Calculated properties

B3LYP predicts that Al4CN2O [I-42m] has a cell volume per atom of 10.9 Å3/atom. rVV10 predicts that C5FeO5 [C2/c] (at 1.5 GPa) has a cell volume per atom of 13.8 Å3/atom. In experiments on C5FeO5 (C2/c) at ambient pressure, the volume is 16.01 Å³/atom (diffraction). PBEsol predicts that tetragonal WV<sub>2</sub>HfO<sub>10</sub> [#75] has a cell volume per atom of 13.5 Å3/atom. r2SCAN predicts that Fe5Pt4Ni [P4/mmm] (+0.75% uniaxial strain along [001]) has a cell volume per atom of 13.4 Å3/atom. r2SCAN-L predicts that HfSb [P213] has a cell volume per atom of 22.1 Å3/atom. r2SCAN gives InGa2Al3N6 [P3m1] a cell volume per atom of 11.6 Å3/atom. SevenNet-0 (machine-learned potential) predicts that monoclinic V<sub>2</sub>YO<sub>6</sub> [#12] (remark: doubtful: it relaxed to a cell whose proportions differ from the given one's by over 8%) has a cell volume per atom of 15.6 Å3/atom. rMS-RPBEl gives tetragonal PbSnO<sub>3</sub> (lead metastannate) [#140] (+0.75% (001) biaxial strain) a cell volume per atom of 14.0 Å3/atom. In the lab, unstrained PbSnO3 (Fd-3m) shows a volume of 15.39 Å³/atom (diffraction).